[r²SCAN] TaGa3 in I4/mmm, +2.4% biaxial strain in the (001) plane: volume per atom = 16.1 Å3/atom; vs experiment: unstrained TaGa3 (I4/mmm): volume 16.05 Å³/atom (diffraction)
[AM05] zinc-blende ZnS in F-43m, at 3 GPa: volume per atom = 19.0 Å3/atom; vs experiment: ZnS (F-43m) at ambient pressure: volume 20.51 Å³/atom (diffraction)
[DFT-LDA] PbSb2O6-type calcium metaantimonate: volume per atom = 13.2 Å3/atom; vs experiment: volume 13.27 Å³/atom (294 K, diffraction)
[PET-OMAD-S (machine-learned potential)] rhombohedral AlInN₂ in R3̄m, #166: volume per atom = 10.4 Å3/atom
[GGA-PBEsol] hexagonal W₂TaCN₂ in P6̄m2, #187: volume per atom = 10.3 Å3/atom
[PET-MAD-S 1.6 (machine-learned potential)] Hf2TiTaN4 in I-4m2: volume per atom = 10.9 Å3/atom
[GGA-PBEsol] trigonal Ag₃Sb in P3̄m1, #164: volume per atom = 19.1 Å3/atom; vs experiment: Ag3Sb (Pmm2): volume 18.93 Å³/atom (diffraction)
[GGA-PBEsol] wurtzite magnesium selenide in P6₃mc, #186, at 3 gigapascals: volume per atom = 24.7 Å3/atom
[r²SCAN] fcc palladium: volume per atom = 15.0 Å3/atom; vs experiment: volume 14.71 Å³/atom (diffraction)
[r²SCAN] hexagonal Zn₅Ca in P6/mmm, #191: volume per atom = 17.0 Å3/atom
[GGA-PBEsol] MgS2 in Pa-3: volume per atom = 18.6 Å3/atom
[GGA-PBEsol] rutile MgF2 in P42/mnm, +1% uniaxial strain along [001]: volume per atom = 11.0 Å3/atom; vs experiment: unstrained MgF2 (P42/mnm): volume 10.73 Å³/atom (diffraction)
[r²SCAN] fluorite-type lanthanum dihydride in Fm3̄m, #225: volume per atom = 15.2 Å3/atom; vs experiment: volume 15.09 Å³/atom (diffraction)
[GGA-PBEsol] VMoC in I-4m2: volume per atom = 11.6 Å3/atom
[PET-OMat-S (machine-learned potential)] CuAu-ordered GaInP₂ in P4̄m2, #115: volume per atom = 23.6 Å3/atom
[PW91] trigonal Li₂F in P3̄m1, #164: volume per atom = 12.2 Å3/atom
[PET-OMAD-S (machine-learned potential)] hcp zinc metal: volume per atom = 14.2 Å3/atom; vs experiment: volume 15.21 Å³/atom (diffraction)
[EAM (force field)] D022 titanium trialuminide, [110] axis strained uniaxially by +1% (remark: doubtful: it relaxed to a cell whose proportions differ from the given one's by over 8%): volume per atom = 16.7 Å3/atom
[GGA-PBEsol] rhombohedral Co₂LiNaO₄ in R3̄m, #166, 2/2 SL: volume per atom = 8.6 Å3/atom
[DFT-LDA] anatase-type zirconium(IV) oxide: volume per atom = 13.7 Å3/atom; vs experiment: ZrO2 (P21/c): volume 11.88 Å³/atom (diffraction)
[PET-OMAD-S (machine-learned potential)] rhombohedral nickel trialuminide (NiAl₃) in R3̄m, #166: volume per atom = 14.2 Å3/atom
[GGA-PBE] trigonal palladium ditelluride (PdTe₂) in P3̄m1, #164, at 1 gigapascals: volume per atom = 24.9 Å3/atom; vs experiment: PdTe2 (P-3m1) at ambient pressure: volume 23.90 Å³/atom (113 K, diffraction)
[GGA-PBE] hexagonal close-packed lutecium, +1% (0001) biaxial strain: volume per atom = 29.5 Å3/atom; vs experiment: unstrained Lu (P63/mmc): volume 29.69 Å³/atom (diffraction)
[PET-OMat-S+D3(BJ) (machine-learned potential)] rhombohedral tetraaluminium tricarbide: volume per atom = 11.4 Å3/atom; vs experiment: volume 11.42 Å³/atom (diffraction)
[DFT-LDA] graphite (carbon) in P6₃/mmc, #194, +0.5% (0001) biaxial strain: volume per atom = 8.8 Å3/atom; vs experiment: unstrained C (P63/mmc): volume 8.82 Å³/atom (diffraction)
[r2SCAN+D3(BJ)] rock-salt MgS in Fm-3m, at 10 GPa: volume per atom = 15.6 Å3/atom; vs experiment: MgS (Fm-3m) at ambient pressure: volume 17.61 Å³/atom (diffraction)
[DFT-LDA] fluorite-type lutetium dihydride, +2.25% (001) biaxial strain: volume per atom = 10.2 Å3/atom; vs experiment: unstrained LuH2 (Fm-3m): volume 10.62 Å³/atom (diffraction)
[GGA-PBEsol] ThCr2Si2-type Rh₂BaAs₂ in I4/mmm, #139: volume per atom = 20.8 Å3/atom
[GGA-PBEsol] rock-salt HfC in Fm-3m, at 12 GPa: volume per atom = 11.7 Å3/atom
[MS2] NaCl-type barium monoselenide: volume per atom = 36.3 Å3/atom; vs experiment: volume 35.94 Å³/atom (diffraction)
[GGA-PBE] zinc-blende indium monophosphide in F4̄3m, #216, -1.5% (111) biaxial strain: volume per atom = 25.7 Å3/atom; vs experiment: unstrained InP (F-43m): volume 25.03 Å³/atom (diffraction)
[GGA-PBEsol] trigonal ZrHfCN in P3m1, #156: volume per atom = 12.1 Å3/atom